Calculated properties

Crystal	Space group	Case	Method	Remark	Result	measured
BePb3S4	I-42m, No. 121	-	GGA-PBEsol	without LO-TO splitting	ω_max(Γ) 430 cm-1	-
Bi2CaO6Sn	R3, No. 146	-	r²SCAN	-	effective mass of electrons 0.98 m_0	-
Ge2LaPt2	P4/nmm, No. 129	-	PET-OMat-S (machine-learned potential)	-	formation energy -0.97 eV per atom	-
Al4HfIr5	P4/mmm, No. 123	-	TPSS	-	N(E) within ~0.2 eV of E_F 0.227 states/eV per atom	-
Ca2O8V3	C2/m, No. 12	-	GGA-PBEsol	doubtful: a reported test of magnetic order or of stability may not show what is said of it	total magnetic moment per atom 0.08 μ_B/atom	-
Ag2CoSc3	P4/mmm, No. 123	+2.25% biaxial (001) strain at constant perpendicular cell length	MS0	-	N(E) within ~0.2 eV of E_F 0.630 states/eV per atom; degree of spin polarisation around E_F 10.30 %; maximum local spin moment 1.416 Bohr magnetons	-
Al4Ir5RuTa2	I4/mmm, No. 139	-	MACE-MPA-0 (machine-learned potential)	-	bulk modulus B 261 GPa	-
VCr5	Cmmm	-	PET-OMat-S (machine-learned potential)	without LO-TO splitting	ω_max(Γ) 339 cm-1	-
Ba2Lu2O5	C2/m	-	MACE-MPA-0 (machine-learned potential)	-	formation energy -3.25 eV per atom	-
NbS4W	R3m, No. 160	-	HSE06+D3(BJ)	doubtful: it includes the strain energy of another functional's geometry	formation energy -1.09 eV per atom	-
AgY	Cmcm, No. 63	-	r²SCAN	-	formation energy -0.32 eV per atom	AgY (Pm-3m): formation enthalpy = -53.6 kJ/mol
Ta2TiW5	Pm, No. 6	-	PBEsol+DMFT	-	calculated band gap 0.00 eV	-